| compound | symmetry | system | method | remark | result | observed |
|---|---|---|---|---|---|---|
| 2H-gallium antimonide | - | - | PBE | - | a-axis lattice constant 4.377 angstrom; lattice parameter c 7.215 angstrom; density 5.313 g/cc; ⟨d<sub>NN</sub>⟩ 2.686 angstrom; separation of the closest pair of atoms 2.686 angstrom | GaSb (zincblende, F-43m): density = 5.6 g/cm³ (300 K) |
| tetragonal ordered Sn<sub>0.25</sub>Si<sub>0.25</sub>Ge<sub>0.5</sub> | P-4m2 | substitutional B on the Si site (B<sub>Si</sub>), 12.5% B | r²SCAN | - | a-axis lattice constant 4.065 angstrom; lattice parameter c 5.843 angstrom; ⟨d<sub>NN</sub>⟩ (dopant site, 4-fold coordination) 2.163 angstrom; relative change in mean atomic volume -2.550 % | - |
| orthorhombic ordered Ge<sub>0.5</sub>Si<sub>0.5</sub>O<sub>2</sub> | C222<sub>1</sub> | (110) facet, 5.0 Å film | PBEsol | - | surface energy σ 0.57 J m-2 | - |
| tetragonal Cs2 O8 Rb1 Ta1 | I-42m | substitutional F on the O site (F<sub>O</sub>) (7-fold site), 1 in 16 | LDA | - | a-axis lattice constant 7.182 angstrom; lattice parameter c 7.945 angstrom; mean shortest interatomic distance from the doping site 2.028 angstrom; relative change in mean atomic volume 2.381 % | - |
| LaLuTaAsO8 | Cm | - | MACE-MPA-0 (machine-learned potential) | doubtful: the cell and its end members may not have kept one structure | mixing energy relative to La<sub>2</sub>TaAsO<sub>8</sub> and Lu<sub>2</sub>TaAsO<sub>8</sub> in the Cm structure 10.36 meV/atom | - |
| orthorhombic Co1 Pt1 Si2 | Pmc2<sub>1</sub> | substitutional Mn on the Co site (Mn<sub>Co</sub>), 1 in 8 | r²SCAN | doubtful: it includes the strain energy of another functional's geometry | ΔE<sub>sub</sub> 0.66 eV | - |
| trigonal ordered In<sub>0.25</sub>Al<sub>0.75</sub>N | P3m1 | substitutional Si on the Al site (Si<sub>Al</sub>) (site 1 of 3), 1 in 12 | PBEsol | doubtful | M<sub>tot</sub> per cell 0.114 μ_B; highest spin moment of any atom 0.012 μ_B | - |
| RuVO4 | Cmmm | - | PBE | doubtful: it includes the strain energy of another functional's geometry | enthalpy of formation -1.63 eV/atom | - |
| GeSi3 | P2/m | (001) surface, 6.7 Å film, hydrogen-capped | PBE0@PBE | - | calculated minimum direct band gap 2.408 eV | - |
| tetragonal Br1 Cl1 Cs1 Tl1 | P4mm | (110) facet, 10.3 Å film | HSE06@PBE | - | VBM depth below vacuum 5.82 eV | - |
| trigonal In3 P2 Sb1 | P3m1 | substitutional Si on the Sb site (Si<sub>Sb</sub>), 1 in 4 | LDA | doubtful: it includes the strain energy of another functional's geometry | ΔE<sub>sub</sub> 0.65 eV | - |
| molysite (FeCl3) | R-3 | sheet, 3 layers | r2SCAN+rVV10 | not the ground state | highest spin moment of any atom 3.994 μ_B | - |
| monoclinic Ni1 Pt1 Ru2 | C2/m | (010) facet, 4.0 Å film | SevenNet-l3i5 (machine-learned potential) | - | surface energy σ 2.10 J m-2 | - |
| MnP-type platinum silicide | - | (010) facet, 3.6 Å film | PBEsol | - | workfunction 5.02 eV | PtSi (Pnma): work function = 5.4 eV (approximate mid-value of reported values) |
| hexagonal Mo1 Nb1 S2 Se2 | P-6m2 | substitutional Sb on the Mo site (Sb<sub>Mo</sub>), 1 in 4 | LDA | doubtful: it includes the strain energy of another functional's geometry | ΔE<sub>sub</sub> 4.57 eV | - |
| Al2Cu | - | (001) film, about 13 Å thick ({111} on the underlying cubic axes), with Ni for the outermost Cu | r²SCAN | - | mean density of states in a window of roughly ±0.2 eV centred on E<sub>F</sub> 0.403 states/eV per atom | - |
| orthorhombic scandium monogermanide (ScGe) | Cmcm | - | PBE | - | enthalpy of formation -0.83 eV/atom | - |
| beta-cristobalite silica | I-42d | (110) facet, 7.1 Å film | PBE+D3(BJ) | - | electron affinity 4.46 eV | SiO2 (phase not stated): electron affinity = 0.9 eV |
| Ti2SSe3 | P3m1 | I substituting for Se (site 2 of 3), 1 in 12 | PBE+D3(BJ) | - | mean density of states in a window of roughly ±0.4 eV centred on E<sub>F</sub> 0.340 states/eV per atom | - |
| orthorhombic Ir1 Mo1 O5 | Amm2 | (010) facet, 9.9 Å film | PBE | - | surface energy σ 0.62 J m-2 | - |
| orthorhombic Ba3 O9 Sn1 Zr2 | Cmmm | - | PBEsol | - | volume 14.5 Å³ per atom | - |
| Fe2O3 | R-3c | - | rigid-ion Morse (force field) | - | volume 9.5 Å³ per atom | Fe2O3 (C2/c): volume = 10.07 Å³/atom (293 K, diffraction) |
| ZrNi | - | (001) film, about 8 Å thick, with Pt for the outermost Ni | LDA | - | workfunction 4.08 eV | - |
| Ti2Ta2NbVC6 | Amm2 | - | MS2 | - | mean density of states in a window of roughly ±0.4 eV centred on E<sub>F</sub> 0.382 states/eV per atom | - |